Calculated properties

MgPt2Zn (I4/mmm), (112) surface by DFT (r2SCAN) (remark: on (112), with the saddle 0.08 eV below the gas) => r2SCAN activation energy for H₂O dissociation from the gas phase 0.00 eV
ThCr2Si2-type ScCo₂Si₂ by r2SCAN, from the Fermi surface => average plasma frequency ωp 4.13 eV
Cu₃Ga₅Sb₂S₆ (I4̄3m) by hybrid DFT (HSE06) => computed direct band gap 1.80 eV, bandgap calculated with spin–orbit coupling (SOC) 1.71 eV
thallium gallium telluride (C2/c) by r2SCAN+rVV10 => B0 24 GPa
MgBe₂Te₃ (Cmc2₁) by G0W0 with spin-orbit coupling => computed bandgap energy 3.51 eV
Ni₂IrPt₅Si₈H (Cm), nonmagnetic calculation by DFT (r2SCAN) => volume per atom 13.6 A^3/atom
HfTa₂ON₄ (Cmcm) by hybrid DFT (HSE06) => computed direct band gap 3.24 eV, bandgap calculated with spin–orbit coupling (SOC) 2.74 eV, density 9.56 g cm⁻³, decomposition energy ΔEd (compound minus competing phases) 42 meV/atom
CsTi₃O₆ (Immm) by DFT (r2SCAN) => formation enthalpy -3.12 eV atom⁻¹
GaSn₃I₅BrCl₃ (P3̄) by HSE06+D3 => formation enthalpy -0.76 eV atom⁻¹
AlV(P2O7)2 (P-1), (1-10) surface by r2SCAN+rVV10 => semilocal electron affinity χ = E_vac − EC 8.01 eV, ionization potential (semilocal DFT) 9.65 eV
CsNaC8Bi4Se2 (C2/m) by r2SCAN+rVV10 => weighted surface energy of the Wulff shape 0.32 J m-2, relative area of the most exposed facet family in the Wulff construction 82 %, flatness of the equilibrium crystal habit 8.1, elongation of the Wulff shape 1.06
Ta3Co3GaSiAs (C222) by DD-r2SCANH with spin-orbit coupling => offset of the lowest direct gap above the band gap computed with DD-r²SCANH 0.03 eV
In6WO12 (R-3) by DFT (r2SCAN) => computed bandgap energy 2.70 eV
Pd3Cl8 (R-3m) by DFT (r2SCAN) => density 3.79 g cm⁻³, cohesive energy Ec 2.63 eV atom⁻¹, Fermi-level density of states 0.645 per eV per atom
CuMg₃₁V₁₅WO₇₂ (P3) by hybrid DFT (HSE06) => computed bandgap energy 2.05 eV
Pb₃₁TeSe₃₂ (P1) by HSEsol => volume per atom 28.5 A^3/atom
calcite-type aluminum orthoborate by DFT (r2SCAN) => density 3.61 g cm⁻³, decomposition energy ΔEd (compound minus competing phases) 2 meV/atom, cohesive energy Ec 6.60 eV atom⁻¹
Ca₆Cd₂As₂S₅ (R3̄m) by an optimally tuned hybrid (PBE-based, with a spin-orbit correction) => computed lowest direct band gap minus fundamental band gap from the optimally tuned hybrid 0.51 eV
Mg3Si2O5(OH)4 (P31m) by DFT (r2SCAN) => volume per atom 9.9 A^3/atom; vs experimental value: volume = 9.95 Å³/atom (diffraction)
Mg2VF6 (P42/mnm) by r2SCAN+U => density 3.46 g cm⁻³, decomposition energy ΔEd (compound minus competing phases) 4 meV/atom
Li₁₂Cu₁₀Te₁₁ (P1) by r2SCAN+rVV10 => B0 56 GPa
Hf4Ti2C2N3 (C2/m), (131) surface by DFT (PBEsol) => vacuum work function 3.17 eV
Sr₃P₂O (P4/mbm), (110) face by r2SCAN+rVV10 => surface energy per unit area 0.90 J m-2
Pb₁₇BiTi₆O₃₆ (Cm) by r2SCAN+rVV10 => volume per atom 15.3 A^3/atom
MgSb₆ (C2/m) by r2SCAN+rVV10 => formation enthalpy 0.05 eV atom⁻¹
Ca₂₄PtSn₃O₃₂ (Pm3̄m), (100) face by DFT (r2SCAN) => surface energy per unit area 0.80 J m-2
MnNi₃Al₄ (R3̄m) by DFT (r2SCAN) => formation enthalpy -0.54 eV atom⁻¹
beryllium telluride (P6₃mc) by DFT (r2SCAN) => shear modulus 43 GPa, modulus of elasticity in tension 103 GPa
Ge3SiO8 (Cmmm), interstitial H by the study of a defect (r2SCAN, against HSE06's band edges) => mid-gap defect formation energy in the most favourable chemical-potential limit 0.88 eV
Na₃Ga₃Te₂O₁₂ (R3̄c) by hybrid DFT (HSE06) => computed bandgap energy 3.90 eV
Zr₂CCl₂ (P3̄m1), (0001) face by DFT (r2SCAN) => surface energy per unit area 0.03 J m-2
orthorhombic perovskite CaCrO₃ by r2SCAN+U => density 4.44 g cm⁻³, decomposition energy ΔEd (compound minus competing phases) 47 meV/atom